Ni3 Pt1 Si4 in Pm by PBE -> volume 13.0 Å³ per atom
Ni2 O6 Te1 in P4₂/mnm by PBE -> volume 10.3 Å³ per atom
Cl1 Cs1 I2 Sn1 in P4/mmm by MACE-MPA-0 (machine-learned potential) -> volume 44.6 Å³ per atom
Ge1 Pb4 Sn3 in P2 by LDA -> volume 35.8 Å³ per atom
Al1 In5 N6 in P3m1 by PET-OMAD-S+D3(BJ) (machine-learned potential) -> volume 14.4 Å³ per atom
V3WC4 in Pm-3m by MACE-MPA-0 (machine-learned potential) -> volume 9.4 Å³ per atom
NbSi4C5 in Imm2 by GFN1-xTB (tight binding) -> volume 11.8 Å³ per atom
Cl1 O4 Tl1 in F4̄3m, +2.25% (110) biaxial strain by LDA -> volume 17.0 Å³ per atom [measured: unstrained Cl1 O4 Tl1 (F-43m): volume 18.36 Å³/atom (diffraction)]
lithium niobate in R3m by PET-OMat-S (machine-learned potential) -> volume 13.0 Å³ per atom [measured: LiNbO3 (R3c): volume 10.61 Å³/atom (293 K, diffraction)]
Cu3 O4 Sn1 in P3m1 by PBEsol -> volume 12.5 Å³ per atom
Ge1 Hf1 O6 Sr2 in Fm3̄m by MACE-MPA-0 (machine-learned potential) -> volume 12.6 Å³ per atom
In2 P1 Sb1 in P3m1, -0.5% (112̄0) biaxial strain by MACE-MPA-0 (machine-learned potential) -> volume 31.0 Å³ per atom